Calculated properties

When Ag2 Cu3 Ni1 Sn2 (#6) (+3% (100) biaxial strain) is calculated with PET-OMat-S (machine-learned potential), the volume is 16.1 Å3/atom.
When Ge3 O8 Si1 (#148) (+1.2% (0001) biaxial strain) is calculated with rigid-ion Morse (force field), the volume is 8.8 Å3/atom.
When Pb2 Pt3 S1 Te1 (#160) (-0.75% (0001) biaxial strain) is calculated with DFT-PBE, the volume is 23.7 Å3/atom.
We ran MEAM (force field) on Co1 Fe1 Mn2 (#99) and found that its volume is 11.8 Å3/atom.
As measured, unstrained ZrO2 (P42/nmc) has a volume of 11.16 Å³/atom (diffraction). When tetragonal ZrO2 (uniaxial strain ε = -1.6% along [100]) is calculated with DFT-PBEsol, the volume is 11.0 Å3/atom.
In the lab, unstrained Bi2SeO5 (Aem2) shows a volume of 15.91 Å³/atom (293 K, diffraction). When alpha-Bi2SeO5 (-3% (100) biaxial strain) is calculated with PET-OMat-S+D3(BJ) (machine-learned potential), the volume is 15.5 Å3/atom.
In experiments on CdIn2Te4 (I-4), the volume is 34.10 Å³/atom (diffraction). We ran DFT-PBEsol on defect chalcopyrite CdIn2Te4 and found that its volume is 34.5 Å3/atom.
When Cd1 O6 Si2 Sn1 (#15) (+1.2% (001) biaxial strain) is calculated with DFT-r2SCAN, the volume is 13.1 Å3/atom.